Computed values

At the HSE06 level, the barium molybdenum selenide BaMoSe4 (space group No. 88) shows a theoretical band gap Eg of 1.2 eV. According to r²SCAN, the cesium gold rhodium chloride CsAu2RhCl6 (space group No. 148) (at 6 GPa) has a lowest optical phonon frequency at Γ (imaginary shown as negative) of 20.18 1/cm. At the PBEsol level, intermetallic TiV2Mo9 (space group No. 71) shows a longitudinal sound speed in the polycrystalline material of 6.409 km/s, a transverse sound velocity vt of the polycrystalline aggregate of 3.255 km/s and a θD^el of 441.7 K. According to HSE06, cadmium monosulfide (space group No. 160) has a mean atomic volume of 25 Å³ per atom. When CdS (F-43m) is measured, the volume is 24.81 Å³/atom (diffraction). At the r²SCAN level, Zn5HgS2Te4 (space group No. 156) shows a heat of formation of -0.6 eV per atom. According to r²SCAN, the indium gallium aluminum phosphide InGaAl2P4 (space group No. 8) (biaxially strained by -1.5% in the (001) plane) (remark: without LO-TO splitting) has a highest optical phonon frequency at Γ of 456 1/cm. According to vdW-DF-C09, BaTiP2S8 (space group No. 147) (biaxially strained by +1.5% in the (0001) plane) has a mean atomic volume of 21 Å³ per atom. At the M06-SX level, aluminum(III) oxide (space group No. 160) (biaxially strained by +1.2% in the (10-10) plane) shows a theoretical band gap Eg of 6.5 eV. As measured, unstrained Al2O3 (phase not stated) has a band gap of 8.7 eV. According to PET-OMat-S (machine-learned potential), intermetallic ScZrRuFe (space group No. 216) has a bulk modulus B0 of 141 GPa. At the r²SCAN level, SrMg2TeO6 (space group No. 148) (at 7.5 GPa) shows a unit-cell parameter a of 5.469 Å, a cell length c of 13.97 Å, a density ρ of 4.953 g/cc, a nearest-neighbor distance averaged over all atoms of 1.974 Å, a smallest first-neighbour distance of strontium of 2.427 Å and a maximum distance from Sr to its first-shell neighbors of 2.427 Å. According to r²SCAN, diyttrium triselenide (space group No. 12) has a unit-cell parameter a of 7.102 Å, a lattice parameter b of 12.29 Å, a cell length c of 7.035 Å, a density ρ of 4.761 g/cc, a nearest-neighbor distance averaged over all atoms of 2.845 Å and a lattice angle β of the conventional cell of 109.5 degrees. Experiment gives Y2Se3 (Fddd) a density of 5.13 g/cm³. At the HSE06 level, intermetallic LaZn3Al (space group No. 107) shows a lowest optical phonon frequency at Γ (imaginary shown as negative) of 73.27 1/cm. At the r²SCAN level, intermetallic Hf2MnRu (space group No. 225) (lattice fixed to that of Ta2MnRu) shows a lowest optical phonon frequency at Γ (imaginary shown as negative) of 181.9 1/cm. According to r²SCAN, intermetallic Ti3Zn2Ga (space group No. 123) (biaxially strained by +1.5% in the (001) plane) has a theoretical band gap Eg of 0.0 eV. At the BEEF-vdW level, CaMgLaAg (space group P4mm) shows an average DOS within approximately ±0.2 eV of the Fermi level of 0.909 states/eV per atom. According to BEEF-vdW, Sr4BiMoH4 (space group Cmmm) has a mean atomic volume of 24 Å³ per atom. According to PBEsol+DMFT, intermetallic Zr3Co2In3 (space group No. 189) has a theoretical band gap Eg of 0.0 eV. At the HSE06 level, calcium triphosphide (space group No. 12) (lattice fixed to that of BaP3) shows a theoretical band gap Eg of 1.4 eV. At the r²SCAN level, Ga3N2As (space group No. 156) (remark: without LO-TO splitting) shows a highest optical phonon frequency at Γ of 650 1/cm. According to CHGNet 0.3.0 (machine-learned potential), VAg (space group P4/nmm) (at 16 GPa) (remark: doubtful: it relaxed to a cell whose proportions differ from the given one's by over 8%) has a lowest optical phonon frequency at Γ (imaginary shown as negative) of 95.67 1/cm. According to LDA, GaAl2N2As (space group No. 4) (remark: doubtful) has a directionally averaged hole effective mass (harmonic mean) of 0.909 m₀. According to MS-B86bl, intermetallic Zr2MgAl (space group No. 47) has a mean atomic volume of 21 Å³ per atom. At the HSE06 level, intermetallic HfPdGa2 (space group No. 123) shows a mean atomic volume of 17 Å³ per atom. At the RPA@r2SCAN level, the tantalum phosphide Ta2P3 (space group No. 187) shows a heat of formation of -0.7 eV per atom. According to N12, CuBC4N4 (space group P-43m) (+2.4% biaxial strain in the (111) plane) has a static k value of 3. According to rMS-RPBEl, zinc-blende CdTe (space group F-43m) (+1% uniaxial strain along [111]) has a mean atomic volume of 36 Å³ per atom. Measurements on unstrained CdTe (F-43m) find a volume of 34.01 Å³/atom (diffraction). At the r²SCAN level, intermetallic HfTiMoCu (space group No. 99) (lattice fixed to that of HfTiMoPd) shows a theoretical band gap Eg of 0.0 eV. According to SevenNet-0 (machine-learned potential), Ag2CdSiSSe3 (space group Cm) has a mean atomic volume of 26 Å³ per atom. At the SOGGA level, intermetallic V3W (space group No. 225) shows a theoretical band gap Eg of 0.0 eV. At the PBEsol level, In4N2PSb (space group No. 156) (biaxially strained by -1% in the (0001) plane) shows a mean atomic volume of 21 Å³ per atom. At the HSE06 level, CeSnO4 (space group P4/mmm) shows a theoretical band gap Eg of 2.1 eV. According to r²SCAN, In3Ga2P3Sb2 (space group R3m) (+3% uniaxial strain along [1-100]) has a strain energy of 5.753 meV per atom and an axial stress under uniaxial loading (tensile positive) of 2.046 GPa.